Simulation summary

| Compound | Space group | Case | Functional | Remark | Result | observed |
|---|---|---|---|---|---|---|
| Mg2ZnO3 | P21/m, monoclinic | - | r2SCAN | - | lattice parameter a 5.167 Å; unit-cell edge length b 2.989 Å; unit cell dimension c 7.313 Å | - |
| CuAuSn | I4/mmm | (001) surface, 19.2 Å film | PBE | - | workfunction 4.47 eV | - |
| MnP-type PtGe | Pnma | (001) surface, 6.1 Å film | PBE | - | workfunction 4.61 eV | - |
| Ni2MnFe | P4/mmm, tetragonal | (110) face, thickness t = 7.4 Å | PBE | doubtful | DOS within ~0.2 eV of EF 0.876 states/eV per atom; near-EF spin polarization -48.44 % | - |
| WTiO4 | I-4m2, tetragonal | (100) face, thickness t = 3.9 Å | PBE | - | surface energy per unit area 0.69 J/m² | - |
| ordered Ta0.5Nb0.5Bi | Imm2, orthorhombic | (010) face, thickness t = 3.9 Å | PBE | - | surface energy per unit area 0.82 J/m² | - |
| K3Au3Sb2 | R-3m | Zn substituting for Au, 1 in 12 | PBE | - | lattice parameter a 6.306 Å; unit cell dimension c 21.85 Å; average distance from the dopant site to its 2 nearest neighbors 2.625 Å; per-atom volume change ΔV/V0 -0.645 % | - |
| zinc telluride (ZnTe) | P6422, hexagonal | (10-10) face, thickness t = 6.2 Å | PBEsol | - | surface energy per unit area 0.32 J/m² | ZnTe (F-43m): surface energy = 0.56 J/m² ((110) face, fracture energy, fracture experiments) |
| PbGeSi6C6Sn2 | Pm, monoclinic | 2D sheet, 2-layer | LDA | doubtful | workfunction 4.04 eV | - |
| ordered Rb0.5Li0.5F | C2/c, monoclinic | (001) face, thickness t = 3.9 Å | PBE | doubtful | calculated bandgap 5.59 eV | - |
| scandium tantalate (ScTaO4) | Cmmm, orthorhombic | (100) face, thickness t = 6.7 Å | PBE | doubtful: it includes the strain energy of another functional's geometry | surface energy per unit area 1.32 J/m² | - |
| ordered Mg0.25Zn0.75O | Cm, monoclinic | F_O (site 1 of 4), -2.4% (11-20) epitaxial strain, dopant fraction 1/16 | SevenNet-l3i5 (machine-learned potential) | - | energy of substitution -0.04 eV | - |
| rutile GeO2 | P42/mnm | Fe substituting for Ge, 25% Fe | PBEsol | - | lattice parameter a 4.385 Å; unit cell dimension c 2.890 Å; average distance from the dopant site to its 6 nearest neighbors 1.869 Å; per-atom volume change ΔV/V0 -1.735 % | - |
| CdZnS2 | R3m | (11-20) surface, 8.0 Å film | PET-OMat-S (machine-learned potential) | - | surface energy per unit area 0.32 J/m² | - |
| ordered Ta0.8Nb0.2N | P-6m2, hexagonal | - | r2SCAN+SOC | - | DOS within ~0.4 eV of EF 0.045 states/eV per atom | - |
| α-cristobalite silica | - | (001) face, thickness t = 5.2 Å | r2SCAN+D3(BJ) | - | calculated minimum direct band gap 3.866 eV | bulk SiO2 (P42/mnm): optical gap = 8.75 eV (single crystal, 290 K, optical absorption threshold) |
| ordered Zr0.5Ti0.5Si | Pmn21, orthorhombic | (100) face, thickness t = 3.7 Å | PBE | - | mean distance to the closest neighbouring atom 2.525 Å; geometric slab thickness excluding atomic radii 2.114 Å; minimum interatomic distance 2.413 Å | - |
| In3Ga3As2P4 | Cm | - | PBEsol | - | electron band mass 0.04 m0 | - |
| NbMoS4 | P-6m2, hexagonal | In_Nb, 1/4 substitution | PBE+D3(BJ) | - | lattice parameter a 3.253 Å; unit cell dimension c 12.02 Å; average distance from the dopant site to its 6 nearest neighbors 2.577 Å; per-atom volume change ΔV/V0 2.172 % | - |
| PdNiSi2 | Pmn21, orthorhombic | (010) face, thickness t = 5.4 Å | r2SCAN | - | surface energy per unit area 1.81 J/m² | - |
| ordered GaTe0.75Se0.25 | P3m1, trigonal | V_Ga⁰ (site 2 of 4), 32-atom supercell, referenced to the pure elements | r2SCAN+D3(BJ) | - | formation energy 2.20 eV | - |
| tetragonal lanthanum vanadate | - | (100) face, thickness t = 11.3 Å | PBE | - | mean distance to the closest neighbouring atom 1.843 Å; geometric slab thickness excluding atomic radii 10.04 Å; minimum interatomic distance 1.676 Å | - |
| IrCoNiSi6 | P3m1, trigonal | (11-20) face, thickness t = 7.7 Å | PBEsol | - | workfunction 4.92 eV | - |
| ordered Sn0.5Ge0.5O2 | P21/c, monoclinic | (010) face, thickness t = 5.0 Å | MACE-MPA-0 (machine-learned potential) | - | surface energy per unit area 1.07 J/m² | - |